Calculated properties

We ran HSE06@PBE on tetragonal ZrO2 and found that its calculated bandgap energy is 6.1 eV. Experiment gives ZrO2 (P42/nmc) a band gap of 5.8 eV (tetragonal). When lithium chromium fluoride (Li2CrF5) [C2/c] is calculated with PBE+U, the highest spin moment of any atom is 2.910 μB. When lead hafnium titanium oxide (Pb2HfTiO6) [P4/mmm] (at p = 4 GPa) is calculated with HSE, the calculated minimum direct band gap is 2.827 eV. When PbMg2SeTe2 [Imm2] (+2% uniaxial strain along [010]) is calculated with r²SCAN, the m_e* is 0.56 m_e. When LuNbC2 [R-3m] is calculated with PET-OMat-S (machine-learned potential) (remark: without LO-TO splitting), the top zone-centre optical mode is 657 cm-1. When Ge8SSe7 [Cm] (-1.5% [010] uniaxial strain) is calculated with GLLB-SC, the m_e* is 0.26 m_e. When intermetallic Be12Pt [I4/mmm] (+2.25% [001] uniaxial strain) is calculated with AM05, the D(E) averaged from about 0.4 eV below to about 0.4 eV above E_F is 0.153 states/eV per atom, the E_strain is 4.037 meV atom⁻¹ and the longitudinal stress in uniaxial tension (+) or compression (−) is 6.762 GPa. When pyrochlore Lu2Hf2O7 [Fd-3m] is calculated with MACE-MPA-0 (machine-learned potential), the volume is 13 A^3/atom. When HfSi6C7 [R3m] is calculated with SevenNet-0+D3(BJ) (machine-learned potential), the bulk modulus B_0 is 221 GPa. When a sheet of MoS2 is calculated with GGA-PBE (remark: without LO-TO splitting), the top zone-centre optical mode is 457 cm-1. When cobalt nickel silicide (Co3Ni2Si10) [I4/mmm] (-0.8% isotropic strain within the (110) plane) is calculated with GGA-PBE, the volume is 13 A^3/atom. We ran optB88-vdW on a sheet of PtTe2 (+1% biaxial strain in its plane) and found that its E_strain is 2.406 meV atom⁻¹ and its avg. in-plane σ_2D (tension > 0) is 0.807 N/m. We ran SevenNet-0 (machine-learned potential) on ScAlN2 [P3m1] (remark: without LO-TO splitting) and found that its top zone-centre optical mode is 683 cm-1. We ran WC on MnVAsP [P3m1] (at p = 6 GPa) and found that its D(E) averaged from about 0.2 eV below to about 0.2 eV above E_F is 0.688 states/eV per atom, its average Fermi velocity is 2.304 10⁵ m/s, its DOS spin polarization near E_F is 8.12 % and its highest spin moment of any atom is 1.606 μB. We ran GW (G₀W₀@PBE) on scandium gallium nitride (ScGaN2) [P3m1] and found that its calculated bandgap energy is 2.7 eV. We ran MACE-MPA-0 (machine-learned potential) on Al3P2As [P3m1] and found that its elastic stiffness c44 is 36.33 GPa. When CsCrP2Se7 [C2] (+1% uniaxial strain along [100]) is calculated with GGA-PBEsol, the highest spin moment of any atom is 2.873 μB. When cubic BaCl2 [Fm-3m] is calculated with GGA-PBE, the lowest zone-centre optic mode frequency (negative when imaginary) is 116.1 cm-1 and the direction-averaged optical dielectric constant is 2.880. When vanadium tungsten oxide (VWO5) [Pmn2_1] (+2.4% isotropic strain within the (001) plane) is calculated with GGA-PBEsol, the net spin moment is 0.1 μB per atom. When Si2N2O [Cmc21] (+2% biaxial strain in the (100) plane) is calculated with r²SCAN, the volume is 12 A^3/atom. Measurements on unstrained Si2N2O (Cmc21) find a volume of 11.70 Å³/atom (diffraction). When yttrium boride (YB6) [Pm-3m] is calculated with PET-MAD-S 1.6 (machine-learned potential), the E_f is -0.5 eV/atom. When Mg3Se2Te [P-3m1] is calculated with PBE+D3(BJ), the E_f is -1.1 eV/atom. We ran LAK on α-W2C [P-3m1] and found that its D(E) averaged from about 0.2 eV below to about 0.2 eV above E_F is 0.441 states/eV per atom and its average Fermi velocity is 7.275 10⁵ m/s. When Sn3Ge2Pb9 [R3m] is calculated with r²SCAN (remark: doubtful: it includes the strain energy of another functional's geometry), the E_f is 0.2 eV/atom.